DFT results

Cs₂SiH₆ (Fm3̄m, No. 225), +1% axial strain in the [001] direction by PBEsol → ΔE vs. the undeformed cell -0.013 meV per atom, stress along the uniaxial loading direction (positive for tension) 0.230 GPa
Cu₃SbSe₄ (I4̄2m, No. 121), +1% axial strain in the [001] direction by PET-OMat-S (machine-learned potential) → average volume per atom 23.3 A^3/atom [experimental value: unstrained Cu3SbSe4 (I-42m): volume = 22.59 Å³/atom (diffraction)]
NiPt₂Co₃Pd₂ (I4̄m2, No. 119), ε_biax = -1.5% in the (100) plane by HSE06 → calculated band gap 0.00 eV
Sc₂AsSbO₈ (Cmmm, No. 65) by r²SCAN → S-wave velocity of the polycrystalline material 4.579 km s⁻¹, Debye temperature from elastic constants 677.7 K
Mo₆AlNb (P4/mmm, No. 123), ε_biax = +3% in the (001) plane by PET-OMat-S (machine-learned potential) → ΔE vs. the undeformed cell 25.53 meV per atom, mean in-plane stress (negative in compression) 8.362 GPa
Co₉NbHf₂ (R3̄m, No. 166) by PET-OMat-S (machine-learned potential) → arithmetic mean of the Voigt and Reuss shear moduli 79.91 GPa, isotropic Young's modulus in the Voigt–Reuss–Hill (VRH) scheme 207.7 GPa, C11 283.8 GPa, C12 118.9 GPa, C13 115.2 GPa, C33 290.5 GPa
S (P2₁/c, No. 14), at 6 GPa by HSE06+D3 → calculated band gap 2.73 eV [experimental value: S (orthorhombic, Fddd) at ambient pressure: band gap = 2.6 eV]
Ir₃PuB₂ (P6/mmm, No. 191) by r²SCAN → average volume per atom 13.5 A^3/atom
Ag₃Ba₂YO₆ (P4/mmm, No. 123), at 4 GPa by r2SCAN-L → average volume per atom 16.5 A^3/atom
Cd₃Au₄Sc₂ (P3̄m1, No. 164) by LDA (remark: doubtful: it includes the strain energy of another functional's geometry) → ΔHf -0.54 eV per atom
GaInRb₂As₂O (Cm, No. 8), at 2 GPa by PBEsol (remark: doubtful) → average electron effective mass 0.15 m0
YB6 (Pm-3m) by LDA → DOS near EF (about ±0.2 eV) 0.118 states/eV per atom